ordered GaTe₀.₅S₀.₅ [P6̄m2], +1.5% biaxial strain parallel to (0001)
functional: MACE-MPA-0+D3(BJ) (machine-learned potential)
energy relative to the unstrained cell: 2.852 meV/atom
mean in-plane stress, positive in tension: 1.171 GPa

YScV₂Si₄S₄ [I4mm]
functional: DFT (LDA)
density of states within about 0.4 eV of the Fermi level: 0.461 states/eV per atom

Mo₆MnSe₈ [R3̄]
functional: DFT (PBEsol)
remark: doubtful
density of states within about 0.4 eV of the Fermi level: 0.445 states/eV per atom
spin polarisation near the Fermi level: 14.60 %

TiSnSi2O8 [Pmmm]
functional: MACE-MPA-0 (machine-learned potential)
lowest optical phonon at the zone centre (negative if imaginary): -134.4 cm⁻¹

ZrPtSi [F4̄3m]
functional: PET-OMat-S+D3(BJ) (machine-learned potential)
shear modulus (Hill average): 65.57 GPa
Young's modulus (Hill average): 173.0 GPa
elastic constant C11: 234.4 GPa
elastic constant C12: 122.2 GPa
elastic constant C44: 72.77 GPa
Poisson's ratio (Hill average): 0.319

willemite-II Si₃N₄, at 6 GPa
functional: MACE-MPA-0 (machine-learned potential)
volume: 9.5 Å³ per atom
experiment: Si3N4 (P63/m) at ambient pressure: volume = 10.39 Å³/atom (150 K, diffraction)

Sr2ZrTiO6 [Fm-3m]
functional: mBJ
calculated smallest direct gap: 3.458 eV

AgCuSnSe3 [Cm], +1.5% uniaxial strain along [100], other dimensions held
functional: DFT (LDA)
density of states within about 0.2 eV of the Fermi level: 0.099 states/eV per atom